Calculated properties

SevenNet-0 (machine-learned potential) gives Ga4AlSbAs4 in R3m an E_f of -0.32 eV per atom.
MS2 predicts that MoRu11 in Pmm2 (uniaxial ε_[100] = +3%, ε_⊥ = 0) has a mean density of states in a window of roughly ±0.4 eV centred on E_F of 0.822 states/eV per atom, a strain energy of 21.05 meV/atom and a σ_uniaxial (tensile > 0) of 15.93 GPa.
AM05 predicts that AlIn2As2Sb in Imm2 has an E_f of -0.20 eV per atom.
DFT (PBE) predicts that IrRuNa4O6 in C2 has a total magnetic moment per atom of 0.25 Bohr magnetons per atom.
DFT (r2SCAN) gives ZnCd2Te3 in P6_3mc a calculated smallest direct gap of 1.088 eV.
DFT (r2SCAN) predicts that FeB-type TiSi in Pnma has a mean density of states in a window of roughly ±0.2 eV centred on E_F of 0.275 states/eV per atom.
hybrid DFT (HSE06) predicts that ordered Ge0.5Si0.5O2 in I-4m2 (cell parameters taken from SnSiO4) has a calculated smallest direct gap of 3.955 eV.
MS2 predicts that SnTiPb2O6 in Amm2 (+4.5% shear, axes [001] and [010]) has a calculated energy gap of 2.14 eV.
optB88-vdW predicts that SnGe7Si2 in R3m (-2% biaxial strain in the (0001) plane) has a mean density of states in a window of roughly ±0.2 eV centred on E_F of 0.068 states/eV per atom.
DFT (PBE) predicts that SnPb7Pt2 in Cm has a calculated energy gap of 0.00 eV.
DFT (PBEsol) gives wurtzite ZnS in P63mc (started as wurtzite) a single-crystal elastic constant C33 of 172.7 GPa and a single-crystal elastic constant C44 of 30.09 GPa. In the lab, it shows a C33 of 140.8 GPa and a C44 of 28.6 GPa.
PBE+D3(BJ) gives CdI2-type SnSe2 ((0001)-plane biaxial strain: -1.2%) a lowest optical phonon frequency at Γ (imaginary shown as negative) of 123.0 cm^-1.